Simulation summary

rutile IrO2, (110) surface, 12.6 Å thick film by r²SCAN+D3(BJ) → DOS within ~0.2 eV of E_F 0.539 states/eV per atom
BiSbTe2Se [R3m], atomically thin sheet, 1-layer-thick film by HSE06@PBE (remark: doubtful) → electron affinity (EA) 4.47 eV
Fe4Co [R-3m], (0001) surface, 4.1 Å film by DFT (PBE) → surface formation energy 2.68 J/m^2
fluorite-type NiSi2, (111) surface, 15.7 Å thick film by WC (remark: doubtful: it includes the strain energy of another functional's geometry) → surface formation energy 1.20 J/m^2
TiSnSSe3 [Pm], atomically thin sheet, 3 layers thick by r²SCAN+SOC → calculated bandgap energy 0.00 eV
CsCaH3 [R-3m], sodium substituting for calcium (Na_Ca), biaxially strained by -1% in the ordered crystal's own (111) plane, 1 out of 7 by AM05 → total spin magnetic moment of the cell 0.999 μB, highest spin magnetic moment among all atomic sites 0.044 μB
ordered Hf0.5Ti0.5Si [Pmn21] by DFT (PBEsol) → V/N 15.6 A^3/atom
CdI2-type GeI2 [P-3m1], atomically thin sheet, 1-layer-thick film by DFT (PBEsol) → calculated bandgap energy 2.07 eV [experiment: bulk GeI2 (P-3m1): band gap = 2.59 eV (optical measurement)]
Bi4Sb4S6Te3Se3 [Pm] by PBE+D3(BJ) → average distance between Se and its 3 nearest neighbours 2.959 Å, average distance between Te and its 3 nearest neighbours 3.061 Å
ScGe2SbSe5 [P3m1], sheet, 2 layers by rev-vdW-DF2 → ⟨d_NN⟩ 2.759 Å, thickness excluding van der Waals radii 29.21 Å, average interlayer spacing 16.08 Å
Heusler VMn2Al, gallium substituting for aluminum (Ga_Al), 1 out of 8 by DFT (PBEsol) (remark: doubtful) → substitution energy E_sub 0.21 eV
ZrSiS [P4/nmm], neutral sulfur-site vacancy (V_S), cell size N_atoms = 24 by DFT (PBE) → calculated energy of the lowest unoccupied state relative to the highest occupied state 0.000 eV
RuNiSi4, (101) slab, ~13 Å thick ({111} of the parent cubic lattice), outermost Si replaced by Al by DFT (r2SCAN) → E_vac − E_F 4.33 eV
Mn3CoPt2Ni2 [C2/m] by DFT (PBEsol) → net magnetization 1.62 μB per atom
Mg3S2Se [P3m1], P substituting for S (site 2 of 2), 1 in 8 by DFT (r2SCAN) → total spin magnetic moment of the cell 0.997 μB, highest spin magnetic moment among all atomic sites 0.320 μB
Zn6Se3Te2S [P1] by DFT (PBEsol) → directionally averaged hole effective mass (harmonic mean) 0.410 m0, Voigt–Reuss–Hill shear modulus 32.68 GPa, VRH Young's modulus 84.36 GPa, maximum zone-centre vibrational frequency of the computational cell 280.6 cm^-1, ΔH_mix relative to Zn2SeTe (P2) and Zn2SeS (P2) 10.99 meV/atom, polycrystalline Poisson's ratio ν (Hill average) 0.291
TiSiO4 [Cmmm], (100) surface, 6.2 Å thick film by rigid-ion Morse (force field) → surface formation energy 1.76 J/m^2
Pb3S2Te [P-3m1], arsenic substituting for tellurium (As_Te), 1 out of 4 by DFT (r2SCAN) → length of lattice vector a 4.312 Å, unit-cell edge length c 10.60 Å, average distance from the impurity site to the 6 nearest atoms 3.029 Å, relative change in volume per atom -2.573 %
ordered Si2.5Ge1.5C [Cm], phosphorus substituting for carbon (P_C) (site 1 of 2), 1 out of 6 by DFT (LDA) → DOS within ~0.4 eV of E_F 0.155 states/eV per atom
Pb2HfSnO6 [Pmm2] by DFT (PBEsol) → V/N 13.9 A^3/atom
CdPb3Se4 [Pm-3m] by PET-OMAD-S (machine-learned potential) → V/N 27.0 A^3/atom
Ag2Ta8O21 [C2/m], neutral oxygen-site vacancy (V_O) (site 6 of 8), cell size N_atoms = 31 by DFT (PBEsol) → calculated max. energy gap near E_F 1.840 eV, calculated energy of the lowest unoccupied state relative to the highest occupied state 0.000 eV
Ge-I, (001) surface, H-passivated thin film, t = 8.5 Å by DFT (PBEsol) → slab thickness between the outermost non-H nuclei 7.003 Å, minimum pair distance r_min (H atoms omitted) 2.441 Å
Ga3Al2P3As2 [Cm], Si substituting for Ga (next to 4 As), 1 in 9 by DFT (PBEsol) → calculated max. energy gap near E_F 1.245 eV, calculated energy of the lowest unoccupied state relative to the highest occupied state 0.000 eV